Calculated properties

MgSc2O4 (space group #64), at the lattice parameters of MgLu2O4
functional: DFT (r2SCAN)
electron effective mass: 1.24 m_e

Hf6PtAl2 (space group #189), uniaxial strain ∥ [1-100]: +1.6%
functional: MVS
reflectance at 589 nm: 48.26 %
refractive index at 589 nm: 3.565
extinction coefficient at 589 nm: 2.593
refractive index at 193 nm: 1.653
extinction coefficient at 193 nm: 1.928

TiMoWO9 (space group #99)
functional: DFT (r2SCAN)
remark: doubtful
mean distance to the nearest neighbour: 1.834 Å
lattice constant c: 11.75 Å
mean distance from the W site to its 6 nearest neighbours: 1.903 Å

Fe2Pd9Bi (space group #139), under 5 GPa
functional: DFT (PBEsol)
remark: not the ground state
change in volume: -2.542 %

Ca2HfSc3Ir4 (space group #21)
functional: DFT (r2SCAN)
formation energy: -0.83 eV/atom

LaW2Si2C (space group #123)
functional: DFT (PBEsol)
density of states within about 0.2 eV of the Fermi level: 0.420 states/eV per atom

SnC2N2Se2 (space group #2), at the lattice parameters of SnC2N2S2
functional: HLE16
remark: doubtful
electron effective mass: 0.82 m_e

PtAg2Sn4 (space group #12)
functional: DFT (r2SCAN)
density: 9.313 g/cm³
mean distance to the nearest neighbour: 2.739 Å
lattice constant a: 13.07 Å
lattice constant b: 4.342 Å
lattice constant c: 5.716 Å
β of the conventional cell: 103.2 °

TiW2CrN4 (space group #156), 4% unlike-species pairs, P3m1 ordering
functional: DFT (r2SCAN)
density of states within about 0.4 eV of the Fermi level: 0.421 states/eV per atom
spin polarisation near the Fermi level: -4.32 %
largest spin moment on one atom: 2.602 μB
energy relative to the P3m1 order with 9% unlike pairs: -8.780 meV/atom

NiGeO2 (space group #129)
functional: hybrid DFT (HSE06)
remark: doubtful
theoretical band gap: 1.88 eV

ZrRuFeGe (space group #216)
functional: optPBE-vdW
volume: 14.8 Å³/atom

Mn3Rh (space group #115)
functional: DFT (PBEsol)
density of states within about 0.4 eV of the Fermi level: 1.106 states/eV per atom
largest spin moment on one atom: 2.026 μB
measured: Mn3Rh (Pm-3m): ordered moment = 3.6 μB (for Mn, 77 K, neutron powder diffraction)

ordered Ga0.2Al0.8As (space group #119), uniaxial strain ∥ [110]: -1%
functional: DFT (PBEsol)
hole mass (harmonic mean over directions): 0.222 m_e
energy relative to the unstrained cell: 0.528 meV/atom
uniaxial stress, positive in tension: -0.711 GPa

V15Fe (space group #65), under 16 GPa
functional: DFT (r2SCAN)
density of states within about 0.4 eV of the Fermi level: 1.284 states/eV per atom

ZrNbSi2Bi2 (space group P4mm), +2.4% uniaxial strain along [001], other dimensions held
functional: mBEEF
theoretical band gap: 0.00 eV

RhNi7 (space group #225), biaxially strained by -2.4% in the (001) plane
functional: v2-sregTM
magnetic moment: 0.69 μB/atom